First-principles data

Measurements on MnS2 (Pa-3) find a band gap of 2.0 eV (approximate value quoted from Zhou et al.). r2SCAN+DMFT at 600 K with a fixed double counting, paramagnetic gives manganese disulfide (space group P2_1/m, #11) (double counting: fixed, bands: r2scan, kelvin: 600) a paramagnetic DMFT band gap of 0.0 eV, a max. long-lived local moment m_z (DMFT, PM phase) of 1.40 μB and a max. local √⟨m_z²⟩ (DMFT) of 2.27 μB.
PBEsol+DMFT at 600 K with a fixed double counting, paramagnetic gives Pd2NiIn intermetallic (space group Fm-3m, #225) (double counting: fixed, kelvin: 600) a paramagnetic DMFT band gap of 0.0 eV, a DMFT mass enhancement 1/Z of 2.00, a DMFT Sommerfeld coefficient C_el/T per formula unit of 9.2 mJ/(mol K²), a max. long-lived local moment m_z (DMFT, PM phase) of 0.40 μB and a max. local √⟨m_z²⟩ (DMFT) of 1.03 μB.
PBEsol+DMFT at 600 K with a fixed double counting, paramagnetic predicts that technetium osmium boride (TcOsB4) (space group P-6m2, #187) has a paramagnetic DMFT band gap of 0.0 eV, a DMFT mass enhancement 1/Z of 1.00, a DMFT Sommerfeld coefficient C_el/T per formula unit of 2.6 mJ/(mol K²), a max. local √⟨m_z²⟩ (DMFT) of 1.67 μB and a max. long-lived local moment m_z (DMFT, PM phase) of 0.00 μB.
r2SCAN+DMFT at 600 K with a fixed double counting, paramagnetic gives nickel iron sulfide (NiFe2S3) (space group R-3c, #167) (double counting: fixed, bands: r2scan, kelvin: 600) a paramagnetic DMFT band gap of 0.0 eV, a max. long-lived local moment m_z (DMFT, PM phase) of 0.88 μB and a max. local √⟨m_z²⟩ (DMFT) of 1.68 μB.
r2SCAN+DMFT at 600 K with a fixed double counting, paramagnetic predicts that TiW3 intermetallic (space group Fm-3m, #225) has a paramagnetic DMFT band gap of 0.0 eV and a DMFT mass enhancement 1/Z of 1.04.
PBEsol+DMFT at 600 K with a fixed double counting, paramagnetic predicts that K3Sr5Nb4V4O24 (space group C2, #5) (double counting: fixed, bands: pbesol, kelvin: 600) has a paramagnetic DMFT band gap of 0.0 eV, a DMFT mass enhancement 1/Z of 3.60, a DMFT Sommerfeld coefficient C_el/T per formula unit of 195.4 mJ/(mol K²), a max. long-lived local moment m_z (DMFT, PM phase) of 1.10 μB and a max. local √⟨m_z²⟩ (DMFT) of 1.74 μB.
PBEsol+DMFT at 600 K with a fixed double counting, paramagnetic gives iron bismuth oxide (Fe2BiO) (space group I4_1/amd, #141) a paramagnetic DMFT band gap of 0.0 eV, a max. local √⟨m_z²⟩ (DMFT) of 2.91 μB and a max. long-lived local moment m_z (DMFT, PM phase) of 2.71 μB.
r2SCAN+DMFT at 600 K with a fixed double counting, paramagnetic predicts that Fe3Pt intermetallic (space group Fm-3m, #225) (double counting: fixed, bands: r2scan, kelvin: 600) has a paramagnetic DMFT band gap of 0.0 eV, a max. long-lived local moment m_z (DMFT, PM phase) of 2.44 μB and a max. local √⟨m_z²⟩ (DMFT) of 2.70 μB.
r2SCAN+DMFT at 600 K with a fixed double counting, paramagnetic gives Fe7CoRh6 intermetallic (space group R-3, #148) a paramagnetic DMFT band gap of 0.0 eV, a max. local √⟨m_z²⟩ (DMFT) of 2.89 μB and a max. long-lived local moment m_z (DMFT, PM phase) of 2.69 μB.
Experimentally, BiRhO3 (Pnma) has a band gap of 1.3 eV (powder, diffuse reflectance). r2SCAN+DMFT at 600 K, paramagnetic gives BiRhO3 (space group Fd-3m) (double counting: following, bands: r2scan, kelvin: 600) a paramagnetic DMFT band gap of 0.0 eV, a DMFT mass enhancement 1/Z of 1.13, a DMFT Sommerfeld coefficient C_el/T per formula unit of 6.2 mJ/(mol K²), a max. long-lived local moment m_z (DMFT, PM phase) of 0.14 μB and a max. local √⟨m_z²⟩ (DMFT) of 1.23 μB.
PBEsol+DMFT at 600 K with a fixed double counting, paramagnetic predicts that Sr2FeCo2NiP4 (space group P-4m2, #115) (double counting: fixed, bands: pbesol, kelvin: 600) has a paramagnetic DMFT band gap of 0.0 eV, a DMFT mass enhancement 1/Z of 1.59, a DMFT Sommerfeld coefficient C_el/T per formula unit of 48.4 mJ/(mol K²), a max. long-lived local moment m_z (DMFT, PM phase) of 0.83 μB and a max. local √⟨m_z²⟩ (DMFT) of 1.89 μB.
PBEsol+DMFT at 600 K with a fixed double counting, paramagnetic predicts that Sr7CoRh2 intermetallic (space group Cmc2_1, #36) (double counting: fixed, bands: pbesol, kelvin: 600) has a paramagnetic DMFT band gap of 0.0 eV, a DMFT mass enhancement 1/Z of 4.27, a DMFT Sommerfeld coefficient C_el/T per formula unit of 135.1 mJ/(mol K²), a max. long-lived local moment m_z (DMFT, PM phase) of 1.62 μB and a max. local √⟨m_z²⟩ (DMFT) of 1.78 μB.
PBEsol+DMFT at 600 K with a fixed double counting, paramagnetic gives Fe3SeS2 (space group P-62m, #189) (double counting: fixed, bands: pbesol, kelvin: 600) a paramagnetic DMFT band gap of 0.0 eV, a max. long-lived local moment m_z (DMFT, PM phase) of 2.48 μB and a max. local √⟨m_z²⟩ (DMFT) of 2.77 μB.
PBEsol+DMFT at 600 K with a fixed double counting, paramagnetic gives yttrium iron nickel germanide (Y3Fe4Ni2Ge6) (space group I4/mmm, #139) (double counting: fixed, bands: pbesol, kelvin: 600) a paramagnetic DMFT band gap of 0.0 eV, a DMFT mass enhancement 1/Z of 2.98, a DMFT Sommerfeld coefficient C_el/T per formula unit of 146.1 mJ/(mol K²), a max. long-lived local moment m_z (DMFT, PM phase) of 1.62 μB and a max. local √⟨m_z²⟩ (DMFT) of 2.25 μB.
PBEsol+DMFT at 600 K with a fixed double counting, paramagnetic predicts that VCoAl2 intermetallic (space group P4/mmm, #123) (double counting: fixed, bands: pbesol, kelvin: 600) has a paramagnetic DMFT band gap of 0.0 eV, a DMFT mass enhancement 1/Z of 1.39, a DMFT Sommerfeld coefficient C_el/T per formula unit of 6.9 mJ/(mol K²), a max. long-lived local moment m_z (DMFT, PM phase) of 0.27 μB and a max. local √⟨m_z²⟩ (DMFT) of 1.88 μB.
PBEsol+DMFT at 600 K with a fixed double counting, paramagnetic gives iron diboride (space group Pmmn, #59) (double counting: fixed, bands: pbesol, kelvin: 600) a paramagnetic DMFT band gap of 0.0 eV, a DMFT mass enhancement 1/Z of 1.29, a DMFT Sommerfeld coefficient C_el/T per formula unit of 2.7 mJ/(mol K²), a max. long-lived local moment m_z (DMFT, PM phase) of 0.15 μB and a max. local √⟨m_z²⟩ (DMFT) of 1.69 μB.
PBEsol+DMFT at 600 K with a fixed double counting, paramagnetic predicts that tantalum iron zinc germanide (Ta8Fe16Zn3Ge5) (space group P4/mmm, #123) (double counting: fixed, bands: pbesol, kelvin: 600) has a paramagnetic DMFT band gap of 0.0 eV, a DMFT mass enhancement 1/Z of 1.64, a DMFT Sommerfeld coefficient C_el/T per formula unit of 82.8 mJ/(mol K²), a max. long-lived local moment m_z (DMFT, PM phase) of 0.34 μB and a max. local √⟨m_z²⟩ (DMFT) of 1.71 μB.
PBEsol+DMFT at 600 K, paramagnetic gives Ba8Sc2Cr4Hf5Ge2V2O20 (space group P4/mmm, #123) (double counting: following, bands: pbesol, kelvin: 600) a paramagnetic DMFT band gap of 0.0 eV, a DMFT mass enhancement 1/Z of 2.46, a DMFT Sommerfeld coefficient C_el/T per formula unit of 80.3 mJ/(mol K²), a local magnetic moment at long times in dynamical mean-field theory of 1.50 μB and an equal-time local moment from DMFT of 2.55 μB.
r2SCAN+DMFT at 600 K with a fixed double counting, paramagnetic gives Heusler Co2TiSn (space group Fm-3m) (double counting: fixed, bands: r2scan, kelvin: 600) a paramagnetic DMFT band gap of 0.0 eV, a max. long-lived local moment m_z (DMFT, PM phase) of 0.50 μB and a max. local √⟨m_z²⟩ (DMFT) of 1.56 μB.
PBEsol+DMFT at 600 K with a fixed double counting, paramagnetic gives MnPtSi2 (space group P21/m) (double counting: fixed, bands: pbesol, kelvin: 600) a paramagnetic DMFT band gap of 0.0 eV, a DMFT mass enhancement 1/Z of 1.80, a DMFT Sommerfeld coefficient C_el/T per formula unit of 12.3 mJ/(mol K²), a max. long-lived local moment m_z (DMFT, PM phase) of 0.80 μB and a max. local √⟨m_z²⟩ (DMFT) of 2.02 μB.
r2SCAN+DMFT at 600 K with a fixed double counting, paramagnetic predicts that V4MnFe2 intermetallic (space group I4/mmm, #139) (double counting: fixed, bands: r2scan, kelvin: 600) has a paramagnetic DMFT band gap of 0.0 eV.
r2SCAN+DMFT at 600 K with a fixed double counting, paramagnetic gives Ni2Pd3Cu2Au (space group P4mm) a paramagnetic DMFT band gap of 0.0 eV.
PBEsol+DMFT at 600 K with J = 1 eV and a fixed double counting, paramagnetic predicts that V3Mn intermetallic (space group R-3m, #166) (j: 1.0, double counting: fixed, bands: pbesol, kelvin: 600) has a paramagnetic DMFT band gap of 0.0 eV, a DMFT mass enhancement 1/Z of 1.71, a DMFT Sommerfeld coefficient C_el/T per formula unit of 15.5 mJ/(mol K²), a max. long-lived local moment m_z (DMFT, PM phase) of 0.76 μB and a max. local √⟨m_z²⟩ (DMFT) of 2.35 μB.
r2SCAN+DMFT at 600 K with a fixed double counting, paramagnetic predicts that Zr12Ti3MnRu8O4 (space group R-3m, #166) (double counting: fixed, bands: r2scan, kelvin: 600) has a paramagnetic DMFT band gap of 0.0 eV, a local magnetic moment at long times in dynamical mean-field theory of 2.73 μB and an equal-time local moment from DMFT of 3.12 μB.